DFT results

* tetragonal Zn2SSe (No. 115), +1.2% uniaxial deformation along [001]: Stillinger-Weber (force field) volume 21.5 Å^3/atom
* cubic Sr2TiSnO6 (No. 225), lattice fixed to that of Ba2TiSnO6: PBEsol (remark: without LO-TO splitting) highest optical phonon frequency at Γ 759 cm-1
* monoclinic MnFe2Ni (No. 12): MEAM (force field) lowest optical-branch frequency at the BZ center (negative for an imaginary mode) 114.5 cm-1
* tetragonal ReWMo2O12 (No. 107), -1.2% uniaxial deformation along [001]: MACE-MPA-0 (machine-learned potential) volume 14.3 Å^3/atom
* rhombohedral Zn2HfSnO6 (No. 146): SevenNet-l3i5 (machine-learned potential) C44 65.82 GPa, Poisson's ratio (Hill) 0.312, polycrystalline longitudinal elastic wave velocity vl 5.895 km s⁻¹, isotropic aggregate VS 3.080 km s⁻¹, θD from elastic constants 450.3 K
* wurtzite gallium phosphide (No. 186), -1.2% uniaxial deformation along [11-20]: PBE total energy per atom referenced to zero strain 1.274 meV per atom, applied uniaxial stress (σ > 0 for tension) -1.645 GPa
* hexagonal VPBr (No. 187): PBE+D3(BJ) volume 17.4 Å^3/atom
* GaTaSe4 (P2/m): PBEsol (remark: doubtful: it includes the strain energy of another functional's geometry) E_f -0.55 eV atom⁻¹
* double perovskite strontium zinc tungstate (No. 14), +2% (001) biaxial strain, out-of-plane dimension fixed: LDA calculated minimum vertical band gap 3.138 eV
* tetragonal PdGe2 (No. 140): PBEsol mean density of states in a window of roughly ±0.2 eV centred on EF 0.405 states/eV per atom, melting point 552.2 K
* Ca4CI4 (I4/mmm): PBE volume 30.1 Å^3/atom
* tetragonal SiSn (No. 119), P = 2 GPa: r2SCAN volume 21.0 Å^3/atom
* Heusler MnNi2Sn (No. 225): PBEsol E_f -0.18 eV atom⁻¹ [experiment: formation enthalpy = -119 kJ/mol (give or take 0.03, by high-temperature direct reaction calorimetry)]
* tetragonal Sc2PbHfO6 (No. 123): PBE a 3.947 Å, lattice parameter c 8.272 Å, density 7.367 g/cm3, average nearest-neighbour interatomic distance 2.147 Å
* rhombohedral AgAuAl (No. 160): SevenNet-l3i5 (machine-learned potential) volume 17.3 Å^3/atom
* hexagonal ReWSe2Te2 (No. 187): LDA mean density of states in a window of roughly ±0.2 eV centred on EF 0.431 states/eV per atom
* delafossite copper indium oxide, +1% isotropic strain within the (0001) plane: PBE a 3.381 Å, lattice parameter c 17.37 Å, density 6.093 g/cm3, average nearest-neighbour interatomic distance 1.939 Å, min. In–1NN distance 2.216 Å, maximum distance from In to its first-shell neighbors 2.216 Å [experiment: unstrained CuInO2 (3-layer polytype, R-3m): a = 3.29, c = 17.39 Å (powder)]
* orthorhombic iron digermanide (No. 69), -1% isotropic strain within the (110) plane: PBEsol (remark: doubtful: the run may have ended in a false, metastable or unconverged electronic or spin state) mean density of states in a window of roughly ±0.4 eV centred on EF 0.457 states/eV per atom, highest spin moment of any atom 1.244 μB [experiment: unstrained FeGe2 (I4/mcm): ordered moment = 1 μB (for Fe, 4.2 K, approximate)]
* rhombohedral CuTlO2 (No. 166): r2SCAN mean Fermi speed 1.889 10⁵ m/s
* NbW2MoSe8 (P3m1), -3.6% biaxial strain in the (0001) plane, other dimensions held: PBE+D3(BJ) (remark: doubtful) mean density of states in a window of roughly ±0.4 eV centred on EF 0.257 states/eV per atom
* orthorhombic Ga2S2Se (No. 44), +1.2% isotropic strain within the (100) plane: PBE volume 24.5 Å^3/atom
* monoclinic ZrNb2MoN4 (No. 10), +1.6% axial strain along [010] at fixed cross-section: PBEsol average nearest-neighbour interatomic distance 2.208 Å, min. N–1NN distance 2.178 Å, maximum distance from N to its first-shell neighbors 2.282 Å
* hexagonal V3Al9Ge (No. 194): PBE volume 15.8 Å^3/atom
* tetragonal Mn3FeNi12 (No. 123), +1.5% isotropic strain within the (001) plane: RPBE total magnetic moment per atom 1.20 μB/atom